DFT results

WN (space group #186) by HISS => D(E) averaged from about 0.2 eV below to about 0.2 eV above EF 0.579 states/eV per atom, average band velocity magnitude at EF 3.916 10⁵ m/s
TlAlNAs (space group #160) by HSE06 => D(E) averaged from about 0.2 eV below to about 0.2 eV above EF 0.206 states/eV per atom
Cu₂Ag₃ (space group #12) by HSE06 (remark: doubtful: it relaxed to a cell whose proportions differ from the given one's by over 8%) => D(E) averaged from about 0.2 eV below to about 0.2 eV above EF 0.226 states/eV per atom
TiRuW₂N₄ (space group #38) by AM05 => D(E) averaged from about 0.2 eV below to about 0.2 eV above EF 0.458 states/eV per atom
La₂GaSn (space group #38), same cell size and shape as Sr₂GaSn by PBEsol+SOC => D(E) averaged from about 0.2 eV below to about 0.2 eV above EF 1.089 states/eV per atom, average band velocity magnitude at EF 2.245 10⁵ m/s
TiW₂Ru (space group #71) by HSE06 => D(E) averaged from about 0.2 eV below to about 0.2 eV above EF 0.422 states/eV per atom, average band velocity magnitude at EF 6.462 10⁵ m/s
La₂GaSi₂Ge (space group #187) by LDA => D(E) averaged from about 0.2 eV below to about 0.2 eV above EF 0.635 states/eV per atom
HfSnSe₂Te₂ (space group #164), -3.6% uniaxial strain parallel to [0001] by HSE12s => D(E) averaged from about 0.2 eV below to about 0.2 eV above EF 0.112 states/eV per atom
WTi₂S₂Se₄ (space group #8) by MS0 => D(E) averaged from about 0.2 eV below to about 0.2 eV above EF 0.352 states/eV per atom
Pt₂NiRu₅ (space group #139) by MS0 => D(E) averaged from about 0.2 eV below to about 0.2 eV above EF 1.062 states/eV per atom
Ti₂AgNiAl₂ (space group #187) by WC => D(E) averaged from about 0.2 eV below to about 0.2 eV above EF 0.948 states/eV per atom
CaAgGe (space group #194) by HISS+SOC (remark: doubtful) => D(E) averaged from about 0.2 eV below to about 0.2 eV above EF 0.454 states/eV per atom
TiNb₂ (space group #227), same cell size and shape as TiW₂ by HSE06 => D(E) averaged from about 0.2 eV below to about 0.2 eV above EF 1.483 states/eV per atom
La₂NiSn (space group #160) by LDA (VWN) => D(E) averaged from about 0.2 eV below to about 0.2 eV above EF 0.628 states/eV per atom, average band velocity magnitude at EF 3.038 10⁵ m/s
CoSnSb (space group #216) by PBEsol => D(E) averaged from about 0.2 eV below to about 0.2 eV above EF 0.530 states/eV per atom, average band velocity magnitude at EF 4.582 10⁵ m/s, modulus of rigidity (Hill average) 28.35 GPa, Hill-averaged Young's modulus 78.19 GPa, single-crystal elastic constant C11 182.7 GPa, single-crystal elastic constant C12 70.31 GPa
GeSi₆C (space group #160), +2.4% strain along the [11̄00] axis, no transverse cell relaxation by PBEsol => D(E) averaged from about 0.2 eV below to about 0.2 eV above EF 0.054 states/eV per atom, E(ε) − E(0) 5.462 meV per atom, uniaxial stress σ (positive in tension) 3.990 GPa
AgCdBi (space group #12), same cell size and shape as AgZnBi by HSE06 => D(E) averaged from about 0.2 eV below to about 0.2 eV above EF 0.222 states/eV per atom
NbMoRhAl₅ (space group #25) by r2SCAN => D(E) averaged from about 0.2 eV below to about 0.2 eV above EF 0.524 states/eV per atom
Hf₃CO₂ (space group #71), +2% biaxial strain parallel to (001), zero out-of-plane strain by SCAN => D(E) averaged from about 0.2 eV below to about 0.2 eV above EF 0.303 states/eV per atom
YCu₃Zn₂ (space group #65) by r2SCAN => D(E) averaged from about 0.2 eV below to about 0.2 eV above EF 0.531 states/eV per atom, intraband plasma frequency ωp (isotropic average) 5.919 eV, mean ρ0 × λ over crystal directions 9.555 10⁻¹⁶ Ω m²
CoPt₃Ni₄ (space group #123) by TASK => D(E) averaged from about 0.2 eV below to about 0.2 eV above EF 1.107 states/eV per atom, spin polarisation near the Fermi level -70.73 %, maximum spin magnetic moment on a single atom 2.071 μ_B
D022 NbGa₃ by r2SCAN => D(E) averaged from about 0.2 eV below to about 0.2 eV above EF 0.138 states/eV per atom, intraband plasma frequency ωp (isotropic average) 2.132 eV, ħω_p,ab 2.078 eV, Drude plasma energy ħω_p along the c axis 2.237 eV, mean ρ0 × λ over crystal directions 52.63 10⁻¹⁶ Ω m², basal-plane ρλ 59.33 10⁻¹⁶ Ω m²
Rh₄GaAlSn₂ (space group #47) by LDA => D(E) averaged from about 0.2 eV below to about 0.2 eV above EF 0.355 states/eV per atom
Ta₂Nb₂VN₅ (space group #187) by TM => D(E) averaged from about 0.2 eV below to about 0.2 eV above EF 0.079 states/eV per atom
HfV5 (space group P-3m1) by r2SCAN => D(E) averaged from about 0.2 eV below to about 0.2 eV above EF 1.512 states/eV per atom, intraband plasma frequency ωp (isotropic average) 4.017 eV, ħω_p,ab 3.804 eV, Drude plasma energy ħω_p along the c axis 4.413 eV, mean ρ0 × λ over crystal directions 8.478 10⁻¹⁶ Ω m², basal-plane ρλ 9.049 10⁻¹⁶ Ω m²
In₂Al₃N₄As (space group #160) by r2SCAN => D(E) averaged from about 0.2 eV below to about 0.2 eV above EF 0.106 states/eV per atom
BaCd₂Ge₂ (space group #139) by BEEF-vdW => D(E) averaged from about 0.2 eV below to about 0.2 eV above EF 0.419 states/eV per atom
Ir₂InGa (space group #123) by r2SCAN => D(E) averaged from about 0.2 eV below to about 0.2 eV above EF 0.308 states/eV per atom, average band velocity magnitude at EF 7.824 10⁵ m/s, intraband plasma frequency ωp (isotropic average) 6.239 eV, ħω_p,ab 5.851 eV, Drude plasma energy ħω_p along the c axis 6.949 eV, mean ρ0 × λ over crystal directions 11.81 10⁻¹⁶ Ω m²
TiTaCSe2 (space group P3m1) by rVV10 => D(E) averaged from about 0.2 eV below to about 0.2 eV above EF 0.411 states/eV per atom, modulus of rigidity (Hill average) 35.38 GPa, Hill-averaged Young's modulus 90.37 GPa, single-crystal elastic constant C11 213.3 GPa, single-crystal elastic constant C12 58.49 GPa, single-crystal elastic constant C13 19.24 GPa
L12 Pt₃Ag (space group #221) by v2-sregTM (remark: doubtful) => D(E) averaged from about 0.2 eV below to about 0.2 eV above EF 0.920 states/eV per atom
SrLaAg₂P₂ (space group #164) by r2SCAN+SOC => D(E) averaged from about 0.2 eV below to about 0.2 eV above EF 0.341 states/eV per atom
In (space group #139), +0.8% uniaxial strain parallel to [110] by vdW-DF2 => D(E) averaged from about 0.2 eV below to about 0.2 eV above EF 0.660 states/eV per atom, average band velocity magnitude at EF 10.64 10⁵ m/s, intraband plasma frequency ωp (isotropic average) 7.943 eV, mean ρ0 × λ over crystal directions 9.197 10⁻¹⁶ Ω m² [experiment: unstrained In (I4/mmm): plasma energy 10.9 eV (unrestricted Drude plus two-Lorentz fit)]